Compound  Symmetry  Functional  Volume [Å³/atom]  experiment
orthorhombic Cs4ZnO3  Aea2  DFT (r2SCAN)  29.5  -
monoclinic lanthanum sulfide bromide  P21/c  DFT (r2SCAN)  30.1  -
BiScGeTe4  C2/m  r2SCAN+rVV10  32.1  -
monoclinic AsPSe3  P21/c  r2SCAN+rVV10  25.8  -
trigonal Li2ZnS2  P3m1  r2SCAN+rVV10  16.3  -
tetragonal Pd7InPo2  P4mm  DFT (r2SCAN)  18.2  -
orthorhombic NpO3F  Cmcm  r2SCAN+rVV10  14.6  -
AgInS2  P-4m2  DFT (r2SCAN)  24.6  AgInS2 (R-3m): volume 19.76 Å³/atom (diffraction)